DFT results

Experiment gives unstrained Ni3Sn (P63/mmc) a volume of 12.89 Å³/atom (diffraction).
Task: estimate the r²SCAN result for D019 Ni3Sn (+1.6% biaxial strain in the (10-10) plane).
Answer: volume 12.8 Å³/atom

Q: What does vdW-DF3-opt1 give for ZrSnPt3Se10 (P3m1, No. 156) (at 6 GPa)?
A: The volume is 20.2 Å³/atom.

Q: What does GGA-PBEsol give for GaAl2SbP2 (Cm, No. 8)?
A: The volume is 22.8 Å³/atom.

Task: estimate the MACE-MPA-0 (machine-learned potential) result for In2Se5 (I4/m, No. 87).
Answer: volume 30.6 Å³/atom

Q: What does PET-OMAD-S (machine-learned potential) give for Al2AsSb (P3m1) (at 1 GPa)?
A: The volume is 25.5 Å³/atom.

Measurements on NbAs (I41md) find a volume of 17.39 Å³/atom (diffraction).
Task: estimate the rev-vdW-DF2 result for NbAs (I41md).
Answer: volume 17.8 Å³/atom

Q: What does PET-OMat-S+D3(BJ) (machine-learned potential) give for LiGeP (P3m1)?
A: The volume is 17.8 Å³/atom.

Q: What does r²SCAN give for Pb3SiGe4 (Pmm2, No. 25)?
A: The volume is 28.9 Å³/atom.

Task: estimate the MACE-MPA-0 (machine-learned potential) result for PdPtSn4 (P4/mmm).
Answer: volume 23.7 Å³/atom

Task: estimate the PET-OMat-S (machine-learned potential) result for VCr3B2 (Fmm2, No. 42) (-0.8% uniaxial strain along [001]).
Answer: volume 9.7 Å³/atom

Q: What does GGA-PBEsol give for MgZnPbSnS4 (P2/m) (-1.2% uniaxial strain along [010])?
A: The volume is 20.5 Å³/atom.

When unstrained ZnS (F-43m) is measured, the volume is 19.84 Å³/atom (diffraction).
Q: What does Stillinger-Weber (force field) give for zinc-blende ZnS (+2% biaxial strain in the (110) plane)?
A: The volume is 20.2 Å³/atom.

Task: estimate the GGA-PBEsol result for Ga3AlAs3Sb (R3m).
Answer: volume 24.2 Å³/atom

Q: What does LDA give for MgPbPAs (I212121, No. 24)?
A: The volume is 26.9 Å³/atom.

Measurements on unstrained Co2C (Pnnm) find a volume of 9.38 Å³/atom (diffraction).
Task: estimate the MACE-MPA-0 (machine-learned potential) result for Co2C (Pnnm) (+2.4% uniaxial strain along [100]).
Answer: volume 9.2 Å³/atom

Task: estimate the r²SCAN result for TaNb3W2C3 (P3m1, No. 156).
Answer: volume 13.5 Å³/atom

Task: estimate the r²SCAN result for Mo2C (P-3m1, No. 164).
Answer: volume 12.5 Å³/atom

Task: estimate the SevenNet-l3i5 (machine-learned potential) result for AgAl4 (R-3m).
Answer: volume 16.8 Å³/atom

Task: estimate the AM05 result for CaAg2SiSTe3 (Cm).
Answer: volume 28.5 Å³/atom

Task: estimate the PET-MAD-S 1.6 (machine-learned potential) result for ScInCdAl (Pmmm, No. 47).
Answer: volume 20.3 Å³/atom

Task: estimate the PBE0+SOC result for KLu2NbO6 (C2/m, No. 12).
Answer: volume 13.5 Å³/atom

When GaNbO4 (C2) is measured, the volume is 12.59 Å³/atom (diffraction).
Q: What does vdW-DF-C09 give for GaNbO4 (Cmcm, No. 63)?
A: The volume is 12.5 Å³/atom.

Measurements on CaTiSiO5 (C2/c) find a volume of 11.43 Å³/atom (diffraction).
Q: What does GGA-PBEsol give for CaTiSiO5 (C2/c, No. 15)?
A: The volume is 11.4 Å³/atom.

Task: estimate the Stillinger-Weber (force field) result for Zn3SSe2 (I-4m2, No. 119) (+0.8% biaxial strain in the (001) plane).
Answer: volume 22.1 Å³/atom

Q: What does rMS-RPBEl give for HfIrCuIn (F-43m, No. 216)?
A: The volume is 16.6 Å³/atom.

Task: estimate the GGA-PBEsol result for TlGeSbI6 (P312).
Answer: volume 41.3 Å³/atom

Task: estimate the PET-OMat-S (machine-learned potential) result for SrCaSb4 (P-1, No. 2) (+1% biaxial strain in the (001) plane).
Answer: volume 31.3 Å³/atom

Task: estimate the HSE12s result for TaNbP2 (Pmm2, No. 25) (-0.75% biaxial strain in the (010) plane).
Answer: volume 15.4 Å³/atom

Task: estimate the GGA-PBEsol result for K2PbI4 (C2/m).
Answer: volume 42.4 Å³/atom

Q: What does r²SCAN give for GaAl4N5 (Immm, No. 71) (at 6 GPa)?
A: The volume is 8.3 Å³/atom.

In experiments on unstrained Nb3B4 (Immm), the volume is 10.97 Å³/atom (diffraction).
Q: What does r2SCAN+SOC give for Nb3B4 (Immm, No. 71) (-2.4% biaxial strain in the (100) plane)?
A: The volume is 10.1 Å³/atom.

Measurements on NbO (Pm-3m) find a volume of 12.44 Å³/atom (diffraction).
Q: What does OFR2 give for NbO (P-6m2)?
A: The volume is 11.0 Å³/atom.